DFT results

1. Ru₃Sn₇ [No. 229]: PBE+D3 formation energy -0.23 eV/atom
2. PrPt [No. 62]: revPBE formation energy -1.10 eV/atom; vs experiment: PrPt (Cmcm): formation enthalpy -206.9 kJ/mol (298 K, high temperature calorimetry)
3. O'3-NaNiO2 [C2/m]: HSE06+D3 formation energy -1.43 eV/atom
4. 7M-calcium pyrotantalate: r2SCAN, corrected for spin-orbit coupling formation energy -3.31 eV/atom
5. rock-salt thorium mononitride [No. 225]: r2SCAN-L formation energy -1.70 eV/atom; vs experiment: formation enthalpy -379 kJ/mol (298.15 K, derived from the decomposition pressure of Th3N4)
6. hexagonal perovskite Ba₃MgSb₂O₉: DFT-PBE formation energy -2.26 eV/atom
7. FeB-type YPt [Pnma]: DFT (LDA) formation energy -1.26 eV/atom; vs experiment: formation enthalpy -208 kJ/mol (powder, direct synthesis calorimetry at 1473 K)
8. Na₂SiO₃ (sodium metasilicate) [No. 36]: RPBE formation energy -2.22 eV/atom; vs experiment: formation enthalpy -1526 kJ/mol, or -2.6358 eV/atom (298 K)
9. AlB2-type MnB2 [P6/mmm]: revPBE+D3 formation energy -0.39 eV/atom; vs experiment: formation enthalpy -63.4 kJ/mol, or -0.219 eV per atom (at 298 K, by high-temperature solution calorimetry)
10. K₃CdB₅O₁₀ [No. 14]: DFT-PBE (remark: it relaxed far from the starting structure) formation energy -2.24 eV/atom
11. D022 tantalum trialuminide: PET-OMat (a learned potential that was trained on PBE), at its own relaxed structure and not DFT's formation energy -0.32 eV/atom; vs experiment: formation enthalpy -95.3 kJ/mol (298 K, Knudsen effusion mass spectrometry)
12. Heusler Ru₂MnGa [No. 225]: optB86b-vdW formation energy -0.24 eV/atom
13. orthorhombic CuFe₂S₃: DFT-PBEsol (remark: it relaxed far from the starting structure) formation energy -0.40 eV/atom
14. CeRhAs [No. 62]: rev-vdW-DF2 formation energy -1.12 eV/atom
15. langbeinite-type thallium cadmium sulfate: DFT (r2SCAN) formation energy -1.48 eV/atom
16. kieserite-type FeSO₄·H₂O: DFT (r2SCAN) formation energy -1.35 eV/atom; vs experiment: formation enthalpy -1243.7 kJ/mol for FeSO4(H2O) (298 K)
17. scheelite-type PWO [No. 88]: DFT (LDA) formation energy -2.16 eV/atom; vs experiment: formation enthalpy -1121 kJ/mol (298 K)
18. defect chalcopyrite ZnGa2Se4 [I-4]: DFT-PBE formation energy -0.65 eV/atom
19. RbCoF₃ (rubidium cobalt fluoride) [No. 221]: DFT (r2SCAN) formation energy -2.60 eV/atom
20. TmNi2B2C [I4/mmm]: DFT-PBE formation energy -0.52 eV/atom
21. niobium tin carbide MAX phase: vdW-DF-cx formation energy -0.52 eV/atom
22. InSb₂S₄Cl [No. 12]: revPBE+D3 formation energy -0.57 eV/atom
23. L12 ZrRh₃: PBE+D3 formation energy -0.71 eV/atom
24. CsCl-type cesium iodide [No. 221]: revTPSS formation energy -1.62 eV/atom; vs experiment: formation enthalpy -337 kJ/mol (298 K)
25. B2 ZrRu [No. 221]: HSEsol formation energy -0.87 eV/atom; vs experiment: formation enthalpy -137 kJ/mol (calorimetry)
26. Dy₄GaSbS₉ [No. 41]: SCAN formation energy -1.77 eV/atom
27. Cs2AgSbCl6 double perovskite [Fm-3m]: optB88-vdW formation energy -1.54 eV/atom
28. wurtz-stannite Cu₂CdSiS₄: revPBE formation energy -0.47 eV/atom
29. monoclinic barium orthotitanate: PET-MAD (a learned potential that was trained on r2SCAN), at its own relaxed structure and not DFT's formation energy -3.31 eV/atom; vs experiment: formation enthalpy -2243 kJ/mol
30. CoGa3 [P42/mnm]: AM05 formation energy -0.31 eV/atom; vs experiment: formation enthalpy -117.6 kJ/mol (powder, 298 K, direct synthesis calorimetry)
31. CdI2-type magnesium iodide: r2SCANh formation energy -1.27 eV/atom; vs experiment: formation enthalpy -364 kJ/mol (298 K)
32. Ba₃Er₂P₄S₁₆ [No. 60]: r2SCANh formation energy -1.41 eV/atom